DFT results

[GFN1-xTB (tight binding)] Mo2Se (space group P-3m1) (remark: doubtful: it relaxed to a cell whose proportions differ from the given one's by over 8%; without LO-TO splitting): maximum zone-center phonon frequency (no LO-TO splitting) = 691 cm-1
[PBEsol] rocksalt zirconium nitride (space group Fm-3m): ΔEf = -1.97 eV per atom [measured: formation enthalpy -87 kcal/mol, or -1.89 eV/atom (298 K)]
[OFR2] triclinic C3H5NSe2 (space group P-1): directionally averaged hole effective mass (harmonic mean) = 1.648 m0
[HSE06+D3] GaS (space group R-3m), at 2 GPa: computed band gap = 2.22 eV [measured: GaS (3-layer polytype, R-3m): band gap 2.55 eV (film, room-temperature photoluminescence)]
[r2SCAN+rVV10] orthorhombic ZrNbO4 (zirconium niobium oxide) (space group Pmmm), cell parameters taken from ZrTiO4: DOS near EF (about ±0.4 eV) = 0.417 states/eV per atom
[MS1] monoclinic C6H2F4O2 (space group P21/c), +1% biaxial strain parallel to (010): electron band mass = 0.62 m0
[PBEsol] rhombohedral MgPbSSe (space group R3m), +2.4% [0001] uniaxial strain: volume = 23.1 Å^3/atom
[HSE06] rhombohedral LiYTi2O6 (lithium yttrium titanium oxide) (space group R3), +1% [11-20] uniaxial strain: computed band gap = 4.77 eV
[PBEsol] tetragonal InAl4Sb2As3 (space group I-4m2): ΔEf = -0.24 eV per atom
[HSE06] orthorhombic YGeNO2 (space group I212121) (remark: doubtful): directionally averaged hole effective mass (harmonic mean) = 1.406 m0
[PBEsol] tetragonal VFe6Ni7 intermetallic (space group P4/mmm): crystal density = 8.722 g cm⁻³, average nearest-neighbor distance = 2.468 Å, cell parameter a = 2.468 Å, c-axis length = 24.91 Å, mean distance between the vanadium site and the 12 closest atoms = 2.518 Å
[PBEsol] orthorhombic ZrCoSi (zirconium cobalt silicide) (space group Pnma), +2.4% biaxial strain parallel to (010): DOS near EF (about ±0.4 eV) = 0.741 states/eV per atom, E_strain = 14.76 meV/atom, mean in-plane stress (negative in compression) = 6.475 GPa
[PBEsol] hexagonal TiNb2AlC2 (titanium niobium aluminum carbide) (space group P63/mmc), [1-100]–[0001] shear strain: +1.12%: DOS near EF (about ±0.4 eV) = 0.302 states/eV per atom, E_strain = 0.796 meV/atom, shear component of the stress tensor = 1.784 GPa
[r2SCAN] trigonal AuAgCo2In2 intermetallic (space group P3m1): computed band gap = 0.00 eV
[rev-vdW-DF2] 2H-tungsten ditelluride (space group P63/mmc), -1.5% [11-20] uniaxial strain: optical reflectivity at a wavelength of 589 nm = 46.82 %, n at 589 nm = 4.718, absorption index k at 589 nm = 1.671, n at 193 nm = 1.640, absorption index k at 193 nm = 2.055
[WC] VAu6Zn (space group P4/mmm): DOS near EF (about ±0.4 eV) = 0.597 states/eV per atom, maximum local spin moment = 2.742 μB
[HSE06] orthorhombic MgRuCuZn intermetallic (space group Pmmm), +2.4% biaxial strain parallel to (001): DOS near EF (about ±0.2 eV) = 0.257 states/eV per atom, Fermi-surface average of vF = 7.201 10⁵ m/s
[PBEsol] tetragonal MnPd7 intermetallic (space group I4/mmm): maximum local spin moment = 3.909 μB
[PBEsol] cubic VRh3 intermetallic (space group Pm-3m): computed band gap = 0.00 eV
[HSE06] orthorhombic BaYCuS2Te (space group Cmcm): computed smallest valence-to-conduction band gap at the same k-point = 1.382 eV
[AM05] orthorhombic YAu intermetallic (space group Cmcm): computed band gap = 0.00 eV
[PBEsol] Mg3BeN2O (space group P4/mmm): volume = 10.2 Å^3/atom
[PBEsol] cubic ZnCu7 intermetallic (space group Fm-3m): DOS near EF (about ±0.2 eV) = 0.309 states/eV per atom, Hill-averaged shear modulus GH = 42.94 GPa, E_VRH = 118.0 GPa, single-crystal elastic constant C11 = 182.0 GPa, single-crystal elastic constant C12 = 144.6 GPa, single-crystal elastic constant C44 = 74.13 GPa
[Stillinger-Weber (force field)] HgZnSTe (space group R3m): Hill-averaged shear modulus GH = 23.78 GPa, E_VRH = 63.54 GPa, single-crystal elastic constant C11 = 99.62 GPa, single-crystal elastic constant C12 = 49.76 GPa, single-crystal elastic constant C13 = 45.21 GPa, single-crystal elastic constant C33 = 102.0 GPa